First-principles data

When TaLaBa2O6 (R-3) ((11-20) biaxial strain, ε = -1.5%) is calculated with HSE06, the cell length c is 14.57 Å, the ρ is 7.252 g cm⁻³ and the avg. NN distance rNN is 2.170 Å.
When PbHgS (P3m1) is calculated with r2SCAN+rVV10 (remark: doubtful: two programs disagree under rev-vdW-DF2), the cell length c is 5.544 Å.
We ran r²SCAN on BeNaAs (P63/mmc) ((10-10) biaxial strain, ε = -2%) and found that its cell length c is 8.711 Å, its ρ is 3.284 g cm⁻³, its avg. NN distance rNN is 2.475 Å, its minimum first-shell distance around As is 2.177 Å, its largest As–ligand distance in the first coordination shell is 2.203 Å and its ε⊥ (normal to the (10-10) plane) is 0.539 %. In experiments on unstrained BeNaAs (Ni2In type, P63/mmc), a = 3.82, c = 8.948 Å (X-ray diffraction) and the density is 3.16 g/cm³ (directly measured density).
We ran PBEsol on B2PAs (R3m) (+2.4% biaxial strain in the (10-10) plane) and found that its cell length c is 16.50 Å, its ρ is 4.042 g cm⁻³, its avg. NN distance rNN is 2.003 Å, its minimum first-shell distance around As is 2.042 Å, its largest As–ligand distance in the first coordination shell is 2.125 Å and its ε⊥ (normal to the (10-10) plane) is -0.674 %.
When Hf2InN (R-3m) (-1% uniaxial strain along [11-20]) is calculated with r²SCAN, the cell length c is 22.37 Å, the ρ is 12.16 g cm⁻³, the avg. NN distance rNN is 2.445 Å, the minimum first-shell distance around N is 2.231 Å, the largest N–ligand distance in the first coordination shell is 2.244 Å and the mean ε_trans is 0.244 %.
When SiHF3 (P63) (under an applied pressure of 8 GPa) is calculated with HSE06+D3 (remark: doubtful: two programs disagree under rVV10), the cell length c is 4.284 Å.
We ran PBEsol on Co4AgRu5 (P4/mmm) (-2% uniaxial strain along [100]) and found that its cell length c is 18.65 Å, its ρ is 11.44 g cm⁻³, its avg. NN distance rNN is 2.520 Å, its minimum first-shell distance around Ag is 2.541 Å, its largest Ag–ligand distance in the first coordination shell is 2.876 Å and its mean ε_trans is 0.614 %.
We ran r²SCAN on Cd2SeTe (P4/nmm) (-1.5% strain applied along the [100] axis) and found that its cell length c is 11.86 Å, its ρ is 6.992 g cm⁻³, its avg. NN distance rNN is 2.831 Å, its minimum first-shell distance around Cd is 2.774 Å, its largest Cd–ligand distance in the first coordination shell is 3.242 Å and its mean ε_trans is 0.495 %.
We ran rev-vdW-DF2 on NaHSe (C2/m) (remark: doubtful) and found that its cell length c is 7.250 Å.
When RuBaPF (P4/nmm) (+2% strain applied along the [100] axis) is calculated with r²SCAN, the cell length c is 9.298 Å, the ρ is 6.098 g cm⁻³, the avg. NN distance rNN is 2.467 Å, the minimum first-shell distance around F is 2.609 Å, the largest F–ligand distance in the first coordination shell is 2.907 Å and the mean ε_trans is -0.647 %.
When Co2ZrSi2 (I4/mmm) (-2% uniaxial strain along [100]) is calculated with r²SCAN, the cell length c is 9.650 Å, the ρ is 6.694 g cm⁻³, the avg. NN distance rNN is 2.342 Å, the minimum first-shell distance around Co is 2.211 Å, the largest Co–ligand distance in the first coordination shell is 2.231 Å and the mean ε_trans is 0.561 %.
We ran r²SCAN on NiRu2Nb (P4/mmm) ((100) biaxial strain, ε = -1.2%) and found that its cell length c is 3.678 Å, its ρ is 10.84 g cm⁻³, its avg. NN distance rNN is 2.642 Å, its minimum first-shell distance around Ru is 2.642 Å, its largest Ru–ligand distance in the first coordination shell is 2.714 Å and its ε⊥ (normal to the (100) plane) is 1.180 %.
We ran HSE06 on WMoBa6O12 (R-3) ((10-10) biaxial strain, ε = -1%) and found that its cell length c is 11.92 Å, its ρ is 5.934 g cm⁻³, its avg. NN distance rNN is 2.136 Å, its minimum first-shell distance around Ba is 2.609 Å, its largest Ba–ligand distance in the first coordination shell is 2.752 Å and its ε⊥ (normal to the (10-10) plane) is 1.031 %.
We ran HSE06+D3 on C3H12AlN (R3m) (+2.4% biaxial strain in the (11-20) plane) and found that its cell length c is 6.713 Å, its ρ is 0.912 g cm⁻³, its avg. NN distance rNN is 1.233 Å, its minimum first-shell distance around C is 1.090 Å, its largest C–ligand distance in the first coordination shell is 1.094 Å and its ε⊥ (normal to the (11-20) plane) is -2.608 %.
When HfZnO3 (R-3) is calculated with PBEsol (remark: doubtful), the cell length c is 13.96 Å.
When scheelite-type VYO4 ((100) biaxial strain, ε = -2.4%) is calculated with HSE06, the cell length c is 10.93 Å, the ρ is 4.925 g cm⁻³, the avg. NN distance rNN is 1.811 Å, the minimum first-shell distance around Y is 2.329 Å, the largest Y–ligand distance in the first coordination shell is 2.353 Å and the ε⊥ (normal to the (100) plane) is 2.316 %. Experimentally, unstrained VYO4 (I41/a) has a = 5.032, c = 11.233 Å (powder, synchrotron X-ray diffraction). Experimentally, unstrained VYO4 (zircon, I41/amd) has a density of 4.25 g/cm³ (calculated from X-ray cell).
When Cu4Ni5Co (P4/mmm) (-2.4% strain applied along the [100] axis) is calculated with PBEsol, the cell length c is 17.86 Å, the ρ is 9.490 g cm⁻³, the avg. NN distance rNN is 2.410 Å, the minimum first-shell distance around Ni is 2.410 Å, the largest Ni–ligand distance in the first coordination shell is 2.514 Å and the mean ε_trans is 0.752 %.
We ran r²SCAN on PdPt5Ta4 (P4/mmm) (+4.5% strain applied along the [100] axis) and found that its cell length c is 19.85 Å, its ρ is 18.46 g cm⁻³, its avg. NN distance rNN is 2.778 Å, its minimum first-shell distance around Pd is 2.787 Å, its largest Pd–ligand distance in the first coordination shell is 2.936 Å and its mean ε_trans is -1.330 %.
We ran r²SCAN on BiPbCa2O6 (R3) ((10-10) biaxial strain, ε = -1.5%) and found that its cell length c is 14.81 Å, its ρ is 6.812 g cm⁻³, its avg. NN distance rNN is 2.193 Å, its minimum first-shell distance around Pb is 2.153 Å, its largest Pb–ligand distance in the first coordination shell is 2.276 Å and its ε⊥ (normal to the (10-10) plane) is 1.402 %.
When Ag2SrS2 (I41/amd) (-0.75% strain applied along the [100] axis) is calculated with HSE06, the cell length c is 12.83 Å, the ρ is 5.047 g cm⁻³, the avg. NN distance rNN is 2.505 Å, the minimum first-shell distance around S is 2.384 Å, the largest S–ligand distance in the first coordination shell is 2.387 Å and the mean ε_trans is 0.140 %.
When In6GaN7 (R3) (+2.4% uniaxial strain along [1-100]) is calculated with r²SCAN, the cell length c is 8.508 Å, the ρ is 6.727 g cm⁻³, the avg. NN distance rNN is 2.094 Å, the minimum first-shell distance around Ga is 1.974 Å, the largest Ga–ligand distance in the first coordination shell is 1.991 Å and the mean ε_trans is -0.746 %.
When PtLi8 (I4/mmm) (-2.4% biaxial strain in the (001) plane) is calculated with r²SCAN, the cell length c is 4.201 Å, the ρ is 2.769 g cm⁻³, the avg. NN distance rNN is 2.602 Å, the minimum first-shell distance around Pt is 2.636 Å and the largest Pt–ligand distance in the first coordination shell is 2.773 Å.
When InRu2Y3 (P4/mmm) (+1% strain applied along the [100] axis) is calculated with r²SCAN, the cell length c is 10.90 Å, the ρ is 7.340 g cm⁻³, the avg. NN distance rNN is 2.991 Å, the minimum first-shell distance around Y is 2.917 Å, the largest Y–ligand distance in the first coordination shell is 3.500 Å and the mean ε_trans is -0.324 %.
When C2H6Hg (P21/c) is calculated with r2SCAN+D3(BJ) (remark: doubtful), the cell length c is 7.395 Å.